Computed values

r²SCAN0 run on skutterudite RhAs3 finished: bulk modulus = 144 GPa [experiment: bulk modulus 130 GPa (skutterudite)]
B3LYP run on Ni2HfGa [Fm-3m, #225] finished: volume = 14.3 Å³/atom [experiment: volume 13.81 Å³/atom (diffraction)]
DFT (LDA) run on FeBr2 [P-3m1] finished: spin moment of Fe = 3.35 μB [experiment: ordered moment 4.2 μB (for Fe, 4.2 K)]
vdW-DF3-opt2 run on Cu3N [Pm-3m] (remark: the highest polar mode's) finished: TO phonon at Γ = 649 cm⁻¹
DFT-PBE run on cubic perovskite TlMnCl3 [Pm-3m, #221] finished: isotropic shear modulus = 15.9 GPa, isotropic Young's modulus = 41.2 GPa, isotropic Poisson's ratio = 0.298, elastic constant C11 = 55.3 GPa, elastic constant C12 = 23.3 GPa, elastic constant C13 = 23.3 GPa
HSEsol run on In4Te3 [Pnnm, #58] finished: calculated least direct gap = 0.52 eV [experiment: band gap 0.48 eV]
DFT-HSE06 run on rutile SnO2 [P42/mnm] finished: calculated least direct gap = 2.94 eV [experiment: band gap 3.5 eV (n-type electrode)]
r²SCAN with independent particles and HSE06's gap, where absorption reaches 1 per μm run on K3SmGa3B12S12I [P6322, #182], using the r²SCAN-relaxed structure (remark: 4f levels left out) finished: calculated optical gap = 3.58 eV [experiment: optical gap 2.35 eV (diffuse reflectance)]